Calculated properties

DFT-r2SCAN predicts that an isolated sheet of TiHf₃S₄Se₄ has a theoretical largest gap near EF of 0.639 eV and a theoretical ε(lowest unoccupied) − ε(highest occupied) of 0.639 eV.
DD-r2SCANH gives a Cd-for-Si substitution in silicon disulfide (No. 14) (sublattice concentration 1/12) a theoretical largest gap near EF of 3.705 eV and a theoretical ε(lowest unoccupied) − ε(highest occupied) of 3.705 eV.
DFT-HSE06 predicts that Be2SeTe (I-42d) has a theoretical largest gap near EF of 2.966 eV and a theoretical ε(lowest unoccupied) − ε(highest occupied) of 2.966 eV.
HISS predicts that BeZnS2 (Pna21) has a theoretical largest gap near EF of 5.153 eV and a theoretical ε(lowest unoccupied) − ε(highest occupied) of 5.153 eV.
M06-2X gives an As-for-P substitution in ZnRbP (No. 194) (sublattice concentration 1/18) a theoretical largest gap near EF of 3.015 eV and a theoretical ε(lowest unoccupied) − ε(highest occupied) of 3.015 eV.
In the lab, undoped CuGaO2 (R-3m) shows a band gap of 2.55 eV (powder, optical absorption). DFT-r2SCAN gives Be substituting for Cu in delafossite CuGaO2 (R-3m) (14.3% Be) a theoretical largest gap near EF of 1.028 eV and a theoretical ε(lowest unoccupied) − ε(highest occupied) of 0.000 eV.
rev-vdW-DF2 gives a S-for-Se substitution in Ag₃TeSe₃Br (No. 160) (sublattice concentration 1/12) a theoretical largest gap near EF of 0.788 eV and a theoretical ε(lowest unoccupied) − ε(highest occupied) of 0.788 eV.
DFT-HSE06 predicts that a neutral Y vacancy in ZrAgYS₄ (No. 74) (supercell size: 28 atoms) has a theoretical largest gap near EF of 1.399 eV and a theoretical ε(lowest unoccupied) − ε(highest occupied) of 0.000 eV.
DFT-r2SCAN gives a neutral Ba vacancy (site 1 of 2) in Ba3Sc2WO9 (P-3m1) (30-atom cell) a theoretical largest gap near EF of 2.214 eV and a theoretical ε(lowest unoccupied) − ε(highest occupied) of 0.000 eV.
When undoped MgGeO3 (Pbca) is measured, the optical gap is 5.68 eV (polycrystal, 295 K, diffuse reflectance). HISS predicts that a S-for-O substitution in ilmenite-type magnesium metagermanate (4.17% S substitution) (remark: doubtful: the cell isn't fully relaxed) has a theoretical largest gap near EF of 5.949 eV and a theoretical ε(lowest unoccupied) − ε(highest occupied) of 5.949 eV.
evGW0@PBEsol predicts that a Sb-for-Bi substitution in Bi₂CaO₄ (No. 12) (sublattice concentration 1/8) has a theoretical largest gap near EF of 2.888 eV and a theoretical ε(lowest unoccupied) − ε(highest occupied) of 2.888 eV.
DFT-HSE06 gives an In-for-Ge substitution (site 1 of 2) in ordered Ge₀.₂₅Si₀.₇₅ (No. 115) (sublattice concentration 1/12) (remark: doubtful: the cell isn't fully relaxed) a theoretical largest gap near EF of 0.511 eV and a theoretical ε(lowest unoccupied) − ε(highest occupied) of 0.000 eV.
DFT-HSE06 predicts that MgScTaO5 (Amm2) has a theoretical largest gap near EF of 5.412 eV and a theoretical ε(lowest unoccupied) − ε(highest occupied) of 5.412 eV.
In the lab, undoped CuScO2 (3-layer polytype, R-3m) shows an optical gap of 3.88 eV (powder, UV-vis absorption spectra). DFT-PBEsol predicts that a Mn-for-Sc substitution in rhombohedral CuScO₂ (sublattice concentration 1/13) (remark: doubtful) has a theoretical largest gap near EF of 0.931 eV.
DFT-PBEsol gives a Cd-for-Y substitution in InSc₅Y₂N₈ (No. 12) (sublattice concentration 1/6) a theoretical largest gap near EF of 0.703 eV and a theoretical ε(lowest unoccupied) − ε(highest occupied) of 0.000 eV.
DFT-HSE06 gives a Bi-for-Te substitution (site 6 of 6) in ordered Mg₀.₅Cd₀.₅Te (No. 25) (8.33% Bi substitution) (remark: doubtful) a theoretical largest gap near EF of 1.136 eV.
Experiment gives undoped CaMoO4 (I41/a) a band gap of 3.87 eV (powder, optical band gap). DFT-r2SCAN gives a Bi-for-Ca substitution (site 1 of 2) in calcium molybdate (No. 12) (sublattice concentration 1/4) a theoretical largest gap near EF of 2.578 eV and a theoretical ε(lowest unoccupied) − ε(highest occupied) of 1.068 eV.
r2SCAN+D3(BJ) gives magnesium germanium arsenide (No. 122) a theoretical largest gap near EF of 1.313 eV and a theoretical ε(lowest unoccupied) − ε(highest occupied) of 1.313 eV.
DFT-HSE06 predicts that Ti₂HfSiO₈ (No. 10) has a theoretical largest gap near EF of 3.326 eV and a theoretical ε(lowest unoccupied) − ε(highest occupied) of 3.326 eV.
optB88-vdW predicts that Zn₇S₆Se (No. 8) has a theoretical largest gap near EF of 1.816 eV and a theoretical ε(lowest unoccupied) − ε(highest occupied) of 1.816 eV.
PBEsol+D3 predicts that Ga3Al5P2As6 (R3m) has a theoretical largest gap near EF of 1.109 eV and a theoretical ε(lowest unoccupied) − ε(highest occupied) of 1.109 eV.
DFT-r2SCAN gives CsCdBiBr6 (P312) a theoretical largest gap near EF of 3.965 eV and a theoretical ε(lowest unoccupied) − ε(highest occupied) of 3.965 eV.
DFT-r2SCAN predicts that a neutral O vacancy (site 4 of 4) in TiGe₃O₈ (No. 10) (supercell size: 48 atoms) has a theoretical largest gap near EF of 1.461 eV and a theoretical ε(lowest unoccupied) − ε(highest occupied) of 1.461 eV.
DFT-PBEsol gives Bi substituting for Pt in Sn3PtS3Se5 (P3m1) (1 in 4) (remark: doubtful) a theoretical largest gap near EF of 0.347 eV.